{"formula": "RuPt", "sg": "P4/mmm", "xc": "vdW-DF3-opt1", "density of states within about 0.2 eV of the Fermi level [states/eV per atom]": 1.373, "mean Fermi velocity [10⁵ m/s]": 4.746}
{"formula": "CuSr2O2At", "sg": "R-3m, No. 166", "case": "substitutional cadmium on the copper site (Cd_Cu), 1 in every 4 substituted", "xc": "v2-sregTM", "net spin moment of the cell [μB]": 1.009, "largest spin moment on one atom [μB]": 0.151}
{"formula": "cubic RuSrO3", "observed": "RuSrO3 (orthorhombic perovskite, Pnma): bulk modulus 192 GPa (powder, 300 K, high-pressure XRD equation of state)", "xc": "PET-OMat-S (machine-learned potential)", "bulk modulus [GPa]": 150}
{"formula": "CrMoC", "sg": "P3m1, No. 156", "xc": "HSE06", "calculated band gap [eV]": 0.00}
{"formula": "Re2Mo2S5Te3", "sg": "Pm, No. 6", "case": "substitutional chlorine on the sulfur site (Cl_S) (site 4 of 5), 1 in every 10 substituted", "xc": "r2SCAN+rVV10", "density of states within about 0.4 eV of the Fermi level [states/eV per atom]": 0.346}
{"formula": "Ga5Ti3", "sg": "Pmmm, No. 47", "case": "substitutional tungsten on the titanium site (W_Ti) (next to 8 Ga and 4 Ti), 1 in every 12 substituted", "xc": "r²SCAN", "density of states within about 0.4 eV of the Fermi level [states/eV per atom]": 0.421}
{"formula": "Ca4H3F5", "sg": "P-43m, No. 215", "xc": "HSE06", "calculated band gap [eV]": 6.35}
{"formula": "AlLiO2(110) surface", "sg": "I4_1/amd, No. 141", "case": "5.5 Å thick layer", "xc": "SCAN+rVV10", "ionization potential [eV]": 6.27}
{"formula": "Al4Co3Mn(110) surface", "sg": "P4/mmm, No. 123", "case": "6.0 Å thick layer", "xc": "PET-OMat-S (machine-learned potential)", "surface energy [J/m²]": 1.99}
{"formula": "Sb3AsS6", "case": "sheet", "xc": "HSE06", "remark": "doubtful: it relaxed to a cell whose proportions differ from the given one's by over 8%", "calculated widest gap near the Fermi level [eV]": 1.696, "calculated gap between filled and empty levels [eV]": 1.696}
{"formula": "Cu4Rh", "sg": "I4/m, No. 87", "case": "neutral interstitial oxygen (O_i), Rh-rich case, periodic cell with 30 atoms", "xc": "SevenNet-l3i5 (machine-learned potential)", "defect formation energy [eV]": 0.21}
{"formula": "GeGaSbSe", "sg": "P3m1, No. 156", "case": "atomically thin sheet, 1-layer", "xc": "rVV10", "mean electron mass [electron masses]": 0.15}
{"formula": "Sr2PdAg", "sg": "P4/mmm", "xc": "PBEsol", "volume [Å³ per atom]": 26.2}
{"formula": "AgBrCl", "sg": "Cm, No. 8", "xc": "r2SCAN+D3(BJ)", "density of states within about 0.2 eV of the Fermi level [states/eV per atom]": 0.732, "mean Fermi velocity [10⁵ m/s]": 3.194}
{"formula": "Zr6C5O", "sg": "C2/m, No. 12", "case": "neutral zirconium-site vacancy (V_Zr) (site 1 of 2), supercell of 36 atoms", "xc": "r²SCAN", "density of states within about 0.4 eV of the Fermi level [states/eV per atom]": 0.182}
{"formula": "W2Fe3V3Hf4", "sg": "R-3m, No. 166", "xc": "BEEF-vdW", "net moment [μB per atom]": 0.30}
{"formula": "In2MgGeO6", "sg": "R3, No. 146", "xc": "HISS", "calculated widest gap near the Fermi level [eV]": 4.877, "calculated gap between filled and empty levels [eV]": 4.877}
{"formula": "YCsSe2", "sg": "R-3m", "xc": "M08-SO", "calculated band gap [eV]": 4.41}
{"formula": "FeTlBr3(010) surface", "sg": "Pnma, No. 62", "case": "7.6 Å thick layer", "xc": "TM", "remark": "doubtful: it includes the strain energy of another functional's geometry", "surface energy [J/m²]": 0.23}
{"formula": "CuPdHf2(110) surface", "sg": "P4/mmm, No. 123", "case": "6.9 Å thick layer", "xc": "r2SCAN+SOC", "remark": "doubtful: it includes the strain energy of another functional's geometry", "surface energy [J/m²]": 1.83}
{"formula": "cubic PdSe2", "case": "substitutional lutetium on the palladium site (Lu_Pd), 1 in every 8 substituted", "xc": "PBEsol", "density of states within about 0.4 eV of the Fermi level [states/eV per atom]": 0.582}
{"formula": "Zr3GeN2", "sg": "P6_3/mmc, No. 194", "xc": "r²SCAN", "lattice constant a [Å]": 3.233, "lattice constant c [Å]": 19.22}
{"formula": "Pd2Y3", "sg": "R-3, No. 148", "xc": "r²SCAN", "lattice constant a [Å]": 8.775, "lattice constant c [Å]": 16.55}
{"formula": "Zn6Hg2SeSTe6", "sg": "Cm, No. 8", "xc": "HSE06", "volume [Å³ per atom]": 28.6}